First-principles data

CdZn3S4 (P3m1) was studied in HSE06@PBE, where its calculated bandgap energy equals 2.49 eV. In the lab, Cd0.25Zn0.75S (alloy, P63mc) shows a band gap of 3.2 eV (film, optical absorption).
W2Mo5N7 (P-6m2) (+3% biaxial strain in the (0001) plane, other dimensions held) was studied in DFT (r2SCAN), where its calculated bandgap energy equals 0.00 eV.
Within GFN1-xTB (tight binding), anatase (titanium dioxide) (at 6 GPa) is found to have a calculated bandgap energy of 1.70 eV. As measured, TiO2 (anatase, I41/amd) at ambient pressure has a band gap of 3.2 eV (bulk value).
InVS2Se2 (P3m1) (on the lattice of BiVS2Se2) was studied in r²SCAN+rVV10, where its calculated bandgap energy equals 0.00 eV.
LaTeCl (P4/nmm) was studied in DFT (PBEsol), where its calculated bandgap energy equals 0.44 eV.
trigonal CdZnSe2 (P3m1) was studied in DFT (PBEsol), where its calculated bandgap energy equals 0.63 eV. In experiments on CdZnSe2 (alloy, F-43m), the band gap is 2.1 eV (experimental value quoted from Adachi's 2009 compilation).
Within DFT (PBEsol), orthorhombic Mo3WSe8 (Imm2) is found to have a calculated bandgap energy of 0.88 eV.
rhombohedral CdB2TiO6 (R-3) was studied in DFT (PBEsol), where its calculated bandgap energy equals 2.76 eV.